First-principles data

Within PBEsol+D4, ceria (CeO₂) is found to have a static permittivity of 27.8. As measured, it has a static permittivity of 23 (microwave dielectric resonator). Within r²SCAN, Ba₂MgS₂Br₂ (space group I4/mmm) (+1% biaxial strain parallel to (100)) is found to have a static permittivity of 14.3.